{"compound": "AgLi2", "space_group": "Pnma", "method": "r²SCAN", "V/N [Å³ per atom]": 16.3}
{"compound": "Ba3Ge4", "space_group": "Immm", "experiment": "Ba3Ge4 (Cmmm): volume 31.12 Å³/atom (diffraction)", "method": "r²SCAN", "V/N [Å³ per atom]": 30.7}